Calculated properties

| Crystal | Symmetry | System | experimental value | Functional | Result |
|---|---|---|---|---|---|
| Cd₄TeSe₃ | P-43m | - | - | PET-OMAD-S (machine-learned potential) | modulus of rigidity (Hill average) 14.21 GPa; Hill-averaged Young's modulus 38.76 GPa; maximum zone-centre vibrational frequency of the computational cell 176.6 cm^-1; energy relative to the composition-weighted average of CdTe and CdSe in their F-43m forms 10.82 meV atom⁻¹; Poisson's ratio ν_H in the Hill approximation 0.364; speed of sound (longitudinal, polycrystalline) 3.412 km s⁻¹ |
| ZnSe | - | at 1 GPa | ZnSe (F-43m) at ambient pressure: shear modulus 29.1 GPa, Young's modulus 70.97 GPa, C12 50.6 GPa (298 K); ZnSe (cubic, F-43m) at ambient pressure: C44 40.7 GPa (single crystal, 298 K); ZnSe (sphalerite, F-43m) at ambient pressure: Poisson's ratio 0.28 (CVD material); ZnSe (zinc blende, F-43m) at ambient pressure: C11 85.9 GPa | PET-OMAD-S (machine-learned potential) | modulus of rigidity (Hill average) 27.74 GPa; Hill-averaged Young's modulus 73.12 GPa; C11 89.43 GPa; C12 55.62 GPa; C44 38.67 GPa; Poisson's ratio ν_H in the Hill approximation 0.318 |
| InN | - | - | C12 104 GPa (wurtzite, 300 K); InN (P63mc): C11 225 GPa (film, grazing-incidence inelastic x-ray scattering), C13 108 GPa (film, grazing-incidence inelastic x-ray scattering), C33 265 GPa (film, grazing-incidence inelastic x-ray scattering) | DFT-PBEsol | modulus of rigidity (Hill average) 54.31 GPa; Hill-averaged Young's modulus 143.8 GPa; C11 215.9 GPa; C12 107.5 GPa; C13 88.77 GPa; C33 222.9 GPa |
| In2GaN3 | P-3m1 | +1% biaxial strain in the (0001) plane | - | DFT-PBEsol | modulus of rigidity (Hill average) 82.88 GPa; Hill-averaged Young's modulus 215.5 GPa; C11 293.9 GPa; C12 148.7 GPa; C13 90.12 GPa |
| marcasite-type RuAs₂ | Pnnm | - | - | PET-OMAD-S (machine-learned potential) | modulus of rigidity (Hill average) 99.97 GPa; Hill-averaged Young's modulus 245.1 GPa; Poisson's ratio ν_H in the Hill approximation 0.226; speed of sound (longitudinal, polycrystalline) 5.812 km s⁻¹; v_t (polycrystal) 3.458 km s⁻¹; elastic-constant Debye temperature T_D 446.7 K |
| fluoroperovskite CsCaF₃ | - | - | shear modulus 30.6 GPa (Voigt average of measured elastic constants), C11 102 GPa, C12 25.3 GPa, C44 25.5 GPa | DFT-PBE | modulus of rigidity (Hill average) 27.05 GPa; Hill-averaged Young's modulus 68.18 GPa; C11 92.50 GPa; C12 24.80 GPa; C44 23.28 GPa |
| AlMo₃ | P4/mmm | - | - | DFT-PBE | modulus of rigidity (Hill average) 75.67 GPa; Hill-averaged Young's modulus 202.9 GPa; C11 283.0 GPa; C12 170.0 GPa; C13 174.2 GPa; C33 307.2 GPa |
| Li₄H₃I | Pm-3m | - | - | DFT-PBEsol | modulus of rigidity (Hill average) 19.41 GPa; Hill-averaged Young's modulus 46.73 GPa; maximum zone-centre vibrational frequency of the computational cell 611.2 cm^-1; Poisson's ratio ν_H in the Hill approximation 0.204; speed of sound (longitudinal, polycrystalline) 4.972 km s⁻¹; v_t (polycrystal) 3.033 km s⁻¹ |